DFT results

Formula; Symmetry; System; Functional; E_f [eV per atom]; lab value
tetragonal Ir4Ru4LaSr2CsSi4As4; No. 123; -; DFT-r2SCAN; -0.83; -
tetragonal CdPt2Ti; No. 123; -; DFT-r2SCAN; -0.77; -
trigonal LiNa2Si2B6; No. 164; -; DFT-r2SCAN; -0.14; -
monoclinic V8TlSe14S2; No. 6; -; DFT-r2SCAN; -0.85; -
hexagonal W12C12H; No. 187; -; DFT-r2SCAN; -0.14; -
hexagonal AlPmO3; No. 194; -; DFT-r2SCAN; -3.40; -
hexagonal Ba2AlTaO6 (barium aluminum tantalate); No. 194; -; DFT-r2SCAN; -3.30; -
hexagonal Al3BC3; No. 194; -; HSE06+D3; -0.15; -
MgTe2O5; P42/nbc; -; DFT-r2SCAN; -1.60; -
orthorhombic Ti2CrN3; No. 71; -; DFT-r2SCAN; -1.55; -
IrOsSbTeSeS; P21; -; r2SCAN+rVV10; -0.36; -
rhombohedral Ca3P2 (calcium phosphide); No. 167; -; DFT-r2SCAN; -1.30; Ca3P2 (phase not stated): formation enthalpy -506.3 kJ/mol (298 K)
orthorhombic CoWB; No. 62; -; DFT-r2SCAN; -0.37; -
trigonal Mo3ON; No. 164; -; DFT-r2SCAN; -0.75; -
monoclinic In31RhSb32; No. 8; -; r2SCAN+rVV10; -0.16; -
triclinic ordered TiGe0.125Si0.875; No. 2; -; DFT-r2SCAN; -0.77; -
triclinic Nd3PbSb4Se4S8; No. 1; -; r2SCAN+rVV10; -1.06; -
Heusler Co2TiAl; Fm-3m; -; DFT-r2SCAN; -0.60; formation enthalpy -220 kJ/mol (powder, 298 K, high-temperature direct synthesis calorimetry)
NiTiF8; Imm2; -; r2SCAN+rVV10; -2.63; -
hexagonal PdBaSi; No. 187; -; r2SCAN+rVV10; -0.63; -
Pd13Ge2; P-1; -; DFT-r2SCAN; -0.22; -
CaCo7Si3; P4/nmm; -; DFT-r2SCAN; -0.31; -
monoclinic Na2Si2O5 (sodium disilicate); No. 14; -; DFT-r2SCAN; -2.72; formation enthalpy -2473.6 kJ/mol, or -2.8486 eV/atom (monoclinic, 298 K)
orthorhombic AuSbTe; No. 62; -; DFT-r2SCAN; -0.09; -
monoclinic Mg2C3 (magnesium sesquicarbide); No. 12; -; DFT-r2SCAN; 0.11; Mg2C3 (Pnnm): formation enthalpy 79.5 kJ/mol (298 K)
cubic Pt16Re3Ti13N6; No. 221; spin-restricted; DFT-r2SCAN; -1.07; -
Li2ZnMo2O8; R3; -; DFT-r2SCAN; -2.13; -
SrZrN2; R-3m; -; r2SCANh; -1.57; -
trigonal Zn9Ir2Ru; No. 164; -; DFT-r2SCAN; -0.12; -
triclinic Ca3N4; No. 2; spin-restricted; DFT-r2SCAN; -0.75; -
triclinic Sc8Ba15Li8KSi16; No. 1; -; r2SCAN+rVV10; -0.53; -
Sb2O3; Pccn; -; r2SCANh; -1.39; formation enthalpy -708.7 kJ/mol (298 K, assessed thermochemical value)